Benchmark for 14H-CdI2

Volume
- measured: 35.47 Å³/atom (diffraction)
- measured: 35.48 Å³/atom (diffraction)
- measured: 35.47 Å³/atom (diffraction)
- calculated, PBE+D3(BJ): 35.41 Å³/atom
- calculated, PET-OMat-S+D3(BJ) (machine-learned potential): 35.74 Å³/atom

Lattice constant a
- measured: 4.24 Å (diffraction)
- calculated, PBE+D3(BJ): 4.245 Å

Lattice constant c
- measured: 47.845 Å (diffraction)
- calculated, PBE+D3(BJ): 47.66 Å